compound; space group; system; observed; method; volume [Å³/atom]
Au2 H8 Sn1; #2; -; -; r2SCAN+D3(BJ); 11.1
In1 Sb2 Zn2; #139; +1.2% biaxial strain in the (110) plane; -; r2SCAN+SOC; 25.5
O1 Sc4 Zr1; #15; +4.5% uniaxial strain along [100]; -; r2SCAN; 20.4
In4NPAs2; P3m1; -; -; GFN1-xTB (tight binding); 24.6
Cu1 O6 V2; #2; -; -; r2SCAN; 12.3
Cu1 Ru4; #87; -; -; r2SCAN; 13.3
Ga4 Mn1 Ni5; #123; at 5 GPa; -; r2SCAN; 11.7
Hf5 Mg5 Mn1 Zr1; #44; -; -; r2SCAN; 20.4
Cd3 Mg2 S3 Se2; #44; -0.5% uniaxial strain along [001]; -; r2SCAN; 25.6
Al3 In3 P5 Sb1; #156; -; -; GFN1-xTB (tight binding); 24.2
Ag2 Ca1 Li2 P2; #166; -; -; PET-MAD-S 1.6 (machine-learned potential); 17.5
Ag1 Co1 Cu6; #25; -; -; r2SCAN; 12.2
full-Heusler DyPd2Pb; -; -; -; PBEsol+U; 19.5
Cr1 N4 Ru2 Ta1; #160; -; -; PET-OMat-S (machine-learned potential); 10.0
Ba4 Ge4 Mg1 Sr3; #6; +1.5% biaxial strain in the (001) plane; -; r2SCAN; 35.0
Co8 Nb1 Ru4 Ti1 W2; #107; -; -; SevenNet-l3i5 (machine-learned potential); 12.8
Al1 As3 Ga2; #119; +1.2% biaxial strain in the (001) plane; -; MS2; 22.9
F6 Ti1 Y1; #225; -0.5% biaxial strain in the (110) plane; -; PBEsol; 17.4
Cd1 Cu4 Y1; #216; -; -; r2SCAN; 15.3
Te1 Zn1; #181; -2.4% biaxial strain in the (11-20) plane; unstrained Te1 Zn1 (F-43m): volume = 28.22 Å³/atom (diffraction); HSE06; 25.4
gamma′-Ni3Al; -; -1% biaxial strain in the (001) plane; -; PET-OMat-S (machine-learned potential); 11.1
Al2 Rh1; #139; -; -; PBEsol; 13.9
Mg2C3; Pnnm; -1% biaxial strain in the (001) plane; -; rSCAN; 12.3
C4H16Cl6N2Pt; #71; -; -; PET-MAD-S 1.6+D3(BJ) (machine-learned potential); 13.1
Cr1 Pt5; #123; +0.5% biaxial strain in the (001) plane; -; PBEsol; 14.4
TiRu2MoN4; P3m1; -; -; MACE-MPA-0 (machine-learned potential); 9.7
Mo1 S2 Se2 Sn1; #12; -; -; r2SCAN+rVV10; 22.7
BaAg2SiSe2Te2; Fmm2; +3% uniaxial strain along [001]; -; HSE06; 29.8
Ce2 O6 Zr1; #164; -; -; PBEsol; 12.3
C3 Zn2 Zr5; #166; -; -; PET-MAD-S 1.6 (machine-learned potential); 16.1
Cu5 Sc1; #216; -; -; r2SCAN; 13.2
Pt1 S8 Ti1 Zr2; #10; -; -; rev-vdW-DF2; 20.6